GGA-PBE predicts that GaAuS3 (gallium gold sulfide) in C2/c (same cell size and shape as InAuS3) has a mean distance to the nearest neighbour of 2.405 Å and a mean distance from the Ga site to its 6 nearest neighbours of 2.678 Å. GGA-PBE predicts that TiO2-II in Pbcn (uniaxially strained by +1.6% along [001]) has an energy relative to the unstrained cell of 2.028 meV/atom and a uniaxial stress, positive in tension of 4.073 GPa. WC predicts that the Fe-Mn-Pt-Ni compound Fe3MnPt3Ni5 in Pmmm has a density of states within about 0.4 eV of the Fermi level of 0.942 states/eV per atom, a spin polarisation near the Fermi level of -43.61 % and a largest spin moment on one atom of 3.310 μB. Experiment gives AuIn2 (Fm-3m) a volume of 22.91 Å³/atom (diffraction). DFT-LDA predicts that blue gold (AuIn2) has a volume of 22.6 Å³/atom. PET-OMat-S (machine-learned potential) gives In2Ga3AlN6 in Pm (-0.75% biaxial strain in the (001) plane) an energy relative to the unstrained cell of 1.396 meV/atom and a mean in-plane stress, positive in tension of -2.418 GPa. GGA-PBEsol predicts that the Ni-Au-Ag-Sn compound NiAu2AgSn4 in P2/m has a volume of 20.8 Å³/atom. GGA-PBE gives CaCo10Ga3C (calcium cobalt gallium carbide) in Fmm2 a lattice constant a of 11.56 Å, a lattice constant b of 11.58 Å and a lattice constant c of 11.37 Å. GGA-PBE predicts that In2B3N5 in C2 (remark: doubtful: it includes the strain energy of another functional's geometry) has a formation energy of -0.29 eV/atom.